hexagonal vanadium disilicide was studied in PBE, where its density of states within about 0.2 eV of the Fermi level equals 0.592 states/eV per atom.

Al$_2$Ga$_2$B$_3$As$_7$ (I-4m2) (+1.2% [100] uniaxial strain) was studied in PBEsol, where its mean electron effective mass equals 0.30 electron masses.

the lead strontium zirconium oxide PbSrZr$_2$O$_6$ (P4/mmm) (same cell size and shape as PbSrTi$_2$O$_6$) was studied in r2SCAN, where its mean distance to the nearest neighbour equals 2.121 Å and its mean distance from the Zr site to its 6 nearest neighbours equals 1.964 Å.

Within PBEsol, intermetallic Pt$_6$Au$_5$Zn (P-6m2) (under biaxial strain of -0.8% in the (10-10) plane) is found to have a volume of 15.6 Å³ per atom.

the titanium tantalum niobium nitride TiTaNbN$_3$ (C2/m) was studied in revPBE, where its density of states within about 0.4 eV of the Fermi level equals 0.440 states/eV per atom.

Within r2SCAN, BaSrTiPbO6 (Pmm2) (+1.6% biaxial strain in the (001) plane) (remark: doubtful) is found to have a hole mass (harmonic mean over directions) of 1.241 m_e.

2H-copper gallium oxide (under biaxial strain of +3% in the (0001) plane) was studied in PBEsol (remark: doubtful), where its hole mass (harmonic mean over directions) equals 3.089 m_e.

the yttrium aluminum nitride YAlN$_2$ (P3m1) was studied in MACE-MPA-0 (machine-learned potential), where its shear modulus (Hill average) equals 24.93 GPa, its Young's modulus (Hill average) equals 70.26 GPa, its elastic constant C11 equals 183.6 GPa, its elastic constant C12 equals 91.13 GPa, its elastic constant C13 equals 105.2 GPa and its elastic constant C33 equals 196.5 GPa.

In experiments on Ir (Fm-3m), the volume is 14.15 Å³/atom (diffraction). Within PBE, hcp Ir (P63/mmc) is found to have a volume of 14.6 Å³ per atom.

Within PBE, theta-tantalum nitride (remark: without LO-TO splitting) is found to have a highest zone-center phonon frequency of 528 cm⁻¹.

Within PBE, Al$_5$GaPAs$_5$ (P3m1) is found to have a lattice constant a of 3.742 Å, a lattice constant c of 18.23 Å, a density of 4.582 g/cm³, a mean distance to the nearest neighbour of 2.628 Å, a shortest distance from P to its first shell of neighbours of 2.583 Å and a longest distance from P to its first shell of neighbours of 2.590 Å.

Within PBEsol, the barium hafnium telluride Ba$_3$Hf$_2$Te$_7$ (I4/mmm) is found to have a volume of 35.6 Å³ per atom.